Computed values

| Formula | Symmetry | System | Method | Calculated bandgap energy [eV] | measured |
|---|---|---|---|---|---|
| GeSnSTe | Amm2 | sheet, 2 layers | HSE | 0.40 | - |
| BN | P-6m2, No. 187 | atomically thin sheet, 4-layer-thick film | PBE0@PBE | 6.42 | BN (P-6m2): optical gap 6.1 eV (film, 1 layer, 10 K, deep-UV reflectance and photoluminescence) |
| Ga2SeS | R3m, No. 160 | atomically thin sheet, 2-layer-thick film | HSE06@PBE | 2.47 | - |
| InGaN2 | R-3m, No. 166 | - | r2SCAN0 | 2.79 | In0.5Ga0.5N (alloy, wurtzite, P63mc): band gap 1.75 eV (film, 295 K, optical absorption) |
| (010) TiIrSi2 surface | P21/m, No. 11 | 8.0 Å slab | GGA-PBEsol | 0.00 | - |
| (110) zinc-blende HgTe surface | - | 9.4 Å slab | HSE | 1.19 | bulk HgTe (zincblende, F-43m): band gap 0.0 eV (298 K, zero-gap, direct) |
| GeSi5 | Imm2, No. 44 | - | HSEsol | 1.07 | - |
| (010) Cd3SeTe2 surface | Imm2, No. 44 | 20.2 Å slab | HSE06@PBE | 1.54 | - |
| (110) GeSiO4 surface | C2221, No. 20 | 5.1 Å slab | GGA-PBE | 4.22 | - |
| RuPd4AlI2 | I4/mmm, No. 139 | atomically thin sheet, layer number N = 1 | GGA-PBE | 0.00 | - |
| SnGeO4 | Cmmm | (010) surface, 13.3 Å film | HSE | 2.23 | - |
| 3C-SiC | - | - | B3LYP | 3.01 | band gap 2.3 eV (3C, indirect) |
| CsBiF6 | - | (11-20) film, about 8 Å thick, with Br for the outermost F | GGA-PBEsol | 1.95 | - |
| Sn2SiGeSe2S6 | - | sheet | GGA-PBE | 0.58 | - |
| matlockite-type PbFBr | - | - | vdW-DF | 2.61 | - |
| InScAl2O6 | P21/c, No. 14 | - | r2SCANh | 3.34 | - |